r2SCAN meta-GGA gives RaSb2O6 [P-31m, No. 162] a mean atomic volume of 16.4 Å³/atom.
DFT (PBEsol) predicts that Ta11Cr [Cmmm, No. 65] (+0.8% biaxial strain in the (001) plane) has a DOS within ~0.4 eV of EF of 1.253 states/eV per atom, an E_strained − E_unstrained of 1.828 meV atom⁻¹ and a mean in-plane stress σ∥ (positive = tensile) of 2.019 GPa.
r2SCAN meta-GGA gives Ta2TiSi3C6 [P3m1] (+2% biaxial strain in the (11-20) plane) (remark: doubtful: the average over energy may be far from the value at the Fermi level itself, and can even change the other way) a DOS within ~0.4 eV of EF of 0.292 states/eV per atom.
r2SCAN+rVV10 gives Cr2MoTe6 [C2/m, No. 12] (remark: doubtful) a ΔEf of -0.27 eV per atom.
r2SCAN0 gives PbAs2O6 [P-31m] (on the lattice of PbV2O6) a calculated min. direct gap of 4.769 eV.
DFT (PBEsol) predicts that Sc2MnNi2 [Immm, No. 71] (remark: not the ground state) has a reflectance R at λ = 589 nm of 56.54 %, a n(589 nm) of 3.155, an absorption index k at 589 nm of 3.432, a n(193 nm) of 0.850 and an absorption index k at 193 nm of 1.940.
HSE06+D3 predicts that COS [R3m, No. 160] has a mean atomic volume of 22.9 Å³/atom.
DFT (PBEsol) predicts that HfPdNi2Si4 [Pm] (-1.2% uniaxial strain along [001]) has a longest Pd–X distance (X = first-shell neighbor) of 3.070 Å and an avg. transverse strain εT of 0.468 %.
SCAN gives ordered InAs0.5Sb0.5 [F-43m, No. 216] (remark: doubtful: it includes the strain energy of another functional's geometry) a total-energy difference E − E(ordered R3m) of 0.033 meV atom⁻¹.
HSE06 hybrid DFT predicts that tetragonal zircon BiVO4 (+2.25% uniaxial strain along [001], other dimensions held) has a calculated Eg of 3.92 eV.
PBEsol+DMFT predicts that Lu6MnAs2 [P-62m, No. 189] (on the lattice of Sc6MnAs2) has a maximum PM-phase persistent d-shell moment of 0.268 μ_B, a max. d-shell μ_inst of 2.040 μ_B and a quasiparticle mass enhancement of 1.077.
DFT (PBEsol) predicts that Ni2SSe [Cmmm] has a mean atomic volume of 16.8 Å³/atom.
r2SCAN meta-GGA predicts that ScHfCoZn [P4mm, No. 99] has a mass density of 8.493 g/cm³, an average nearest-neighbor distance of 2.762 Å, a lattice parameter a of 3.223 Å, a c of 6.544 Å and a mean Hf-site bond distance (CN = 13) of 2.933 Å.
r2SCAN meta-GGA gives Cs2Zn2SbP [P-6m2] (on the lattice of Cs2Zn2AsP) a calculated Eg of 0.00 eV.
r2SCAN meta-GGA predicts that BeO [P4_2/mnm, No. 136] (+3% biaxial strain in the (100) plane) has a calculated Eg of 7.62 eV. Experiment gives unstrained BeO (P63mc) a band gap of 10.6 eV.
r2SCAN meta-GGA predicts that Nb4Ir3Pt [P2/m] has a shortest bond length from Pt to its first coordination sphere of 2.813 Å and a longest Pt–X distance (X = first-shell neighbor) of 2.853 Å.
B1WC predicts that ordered CuIn0.5Ga0.5Te2 [Amm2, No. 38] (remark: doubtful: it includes the strain energy of another functional's geometry) has a total-energy difference E − E(ordered I-42m) of 9.069 meV atom⁻¹.
r2SCAN meta-GGA predicts that Ti7Ni [Im-3m, No. 229] has a ΔEf of 0.05 eV per atom.
r2SCAN meta-GGA gives CuAl2O4 [Fd-3m] (+0.5% uniaxial strain along [001]) a mean atomic volume of 9.4 Å³/atom. As measured, unstrained CuAl2O4 (Fd-3m) has a volume of 9.40 Å³/atom (diffraction).
sX-LDA predicts that Ti2VSSe5 [P3m1] has a calculated Eg of 0.00 eV.
HSE06 hybrid DFT predicts that RuAuP [F-43m, No. 216] has a DOS within ~0.2 eV of EF of 0.387 states/eV per atom and a Fermi velocity averaged over the Fermi surface of 5.877 10⁵ m/s.
ωB97X gives NaBiSn2O6 [C2/m, No. 12] a calculated min. direct gap of 8.221 eV.
r2SCAN+D3(BJ) gives Sn2ZrS4Se2 [C2/m, No. 12] a mass density of 4.663 g/cm³, an average nearest-neighbor distance of 2.600 Å, a lattice parameter a of 13.89 Å, a unit-cell edge length b of 3.704 Å, a c of 8.839 Å and a lattice angle β of the conventional cell of 105.7 °.
HSE06 hybrid DFT gives Ga4AlP2As3 [Imm2] a calculated Eg of 2.04 eV.